Computed values

Task: estimate the r²SCAN result for GeN$_{8}$Si$_{2}$Ti$_{3}$ (No. 8) (at 10 GPa).
Answer: cell volume per atom 9.6 Å3/atom

Task: estimate the LDA result for Ba2ZnF6 (I4/mmm).
Answer: calculated band-gap energy 4.91 eV

Q: What does HSEsol give for D022 Al$_{3}$V (-1% biaxial strain parallel to (110))?
A: The density of electronic states g(E) within roughly 0.2 eV on either side of the Fermi level is 0.113 states/eV per atom.

Q: What does PET-MAD-S 1.6 (machine-learned potential) give for RbBaRhF6 (F-43m)?
A: The polycrystalline P-wave velocity is 3.767 km/s, the transverse sound velocity v$_{t}$ of the polycrystalline aggregate is 2.062 km/s and the Debye characteristic temperature from elastic data is 274.0 K.

Task: estimate the PBEsol result for a 2D form of As$_{2}$Se$_{3}$ (in-plane ε$_{xx}$ = ε$_{yy}$ = -1.2%).
Answer: ionization potential (IP) 5.03 eV

Q: What does r²SCAN give for SeV (No. 194) (+2% biaxial strain parallel to (0001)) (remark: not the ground state)?
A: The spin polarization near the Fermi level is 26.64 %, the largest atomic spin magnetic moment is 2.730 Bohr magnetons, the elastic strain energy is 7.275 meV per atom and the mean in-plane stress σ$_{∥}$ (positive = tensile) is 2.977 GPa.

Task: estimate the LDA result for InSbTeZn (No. 160).
Answer: cell volume per atom 31.1 Å3/atom

Q: What does TPSS give for Rb2AsGeH (P21/m)?
A: The CBM effective mass is 0.19 m_0.

Task: estimate the HSE06+D3(BJ) result for MoS$_{2}$Se$_{2}$Ti (No. 156) ([11-20] axis strained uniaxially by -1.5%).
Answer: cell volume per atom 18.3 Å3/atom

Q: What does MN15 give for C$_{4}$H$_{8}$CuN$_{2}$O$_{4}$ (No. 14) (at 6 GPa)?
A: The magnetic moment per atom is 0.05 Bohr magnetons per atom.

Task: estimate the HSE06 result for Al$_{3}$As$_{6}$Bi$_{2}$Ga$_{4}$In (No. 8).
Answer: cell volume per atom 25.7 Å3/atom

Q: What does HSE06 give for CaPt2ZnSn (P4/nmm) (remark: without LO-TO splitting)?
A: The highest phonon wavenumber at q = 0 (without LO–TO splitting) is 216 cm-1.

Task: estimate the HSE06 result for InSc$_{2}$Te (No. 166).
Answer: C$_{13}$ 59.00 GPa, C$_{33}$ 98.62 GPa, C$_{44}$ 55.14 GPa, Poisson's ratio from the Hill-averaged bulk and shear moduli 0.303, polycrystalline P-wave velocity 4.352 km/s and transverse sound velocity v$_{t}$ of the polycrystalline aggregate 2.312 km/s

Task: estimate the PET-OMAD-S (machine-learned potential) result for InLiZn (No. 12).
Answer: modulus of rigidity (Hill average) 18.78 GPa, VRH-averaged elastic modulus E 49.73 GPa, Poisson's ratio from the Hill-averaged bulk and shear moduli 0.324, polycrystalline P-wave velocity 3.548 km/s, transverse sound velocity v$_{t}$ of the polycrystalline aggregate 1.812 km/s and Debye characteristic temperature from elastic data 230.2 K

As measured, Ca3Co2O6 (R-3c) has a saturation moment per atom of 0.4364 μB (Ca3Co2O6-type chain structure, magnetization).
Q: What does r²SCAN give for Ca$_{3}$Co$_{2}$O$_{6}$ (No. 167)?
A: The magnetic moment per atom is 0.36 Bohr magnetons per atom.

Q: What does PET-MAD-S 1.6 (machine-learned potential) give for N$_{2}$SnZn (No. 160) (remark: without LO-TO splitting)?
A: The highest phonon wavenumber at q = 0 (without LO–TO splitting) is 658 cm-1.

Task: estimate the r²SCAN result for rock salt HgO (rock-salt (B1) input geometry).
Answer: density of electronic states g(E) within roughly 0.2 eV on either side of the Fermi level 0.375 states/eV per atom and mean Fermi velocity ⟨v$_{F}$⟩ 3.023 10⁵ m/s

Task: estimate the PBEsol result for CoFeTi$_{2}$ (No. 123).
Answer: density of electronic states g(E) within roughly 0.2 eV on either side of the Fermi level 0.859 states/eV per atom, mean Fermi velocity ⟨v$_{F}$⟩ 2.757 10⁵ m/s, spin polarization near the Fermi level 22.66 %, largest atomic spin magnetic moment 0.585 Bohr magnetons, E$_{MCA}$ (positive: easy axis, negative: easy plane) 0.002 meV per atom and MAE per unit volume (positive for easy-axis anisotropy) 0.023 MJ/m³

Q: What does MACE-MPA-0 (machine-learned potential) give for As$_{2}$CaO$_{8}$Ti (No. 12)?
A: The cell volume per atom is 13.8 Å3/atom.

Q: What does BLYP give for W$_{2}$Zr$_{3}$ (No. 139) (constrained to the Ta$_{3}$W$_{2}$ lattice)?
A: The density of electronic states g(E) within roughly 0.2 eV on either side of the Fermi level is 1.464 states/eV per atom.

Task: estimate the PBEsol+D3(BJ) result for Cl$_{6}$Li$_{2}$Te (No. 162) ([1-100] axis strained uniaxially by +4.5%).
Answer: elastic strain energy 4.373 meV per atom and uniaxial normal stress (compression negative) 1.728 GPa

Q: What does optB88-vdW give for CdK$_{2}$Pb (No. 63)?
A: The modulus of rigidity (Hill average) is 9.16 GPa, the VRH-averaged elastic modulus E is 23.02 GPa, the Poisson's ratio from the Hill-averaged bulk and shear moduli is 0.256, the polycrystalline P-wave velocity is 2.530 km/s, the transverse sound velocity v$_{t}$ of the polycrystalline aggregate is 1.448 km/s and the Debye characteristic temperature from elastic data is 142.7 K.

Task: estimate the rVV10 result for C10H8BrN3O2 (P21/m) (+2% biaxial strain in the (001) plane).
Answer: calculated band-gap energy 2.23 eV

Q: What does optB88-vdW give for AlGaHf$_{2}$Rh$_{2}$ (No. 187)?
A: The calculated band-gap energy is 0.00 eV.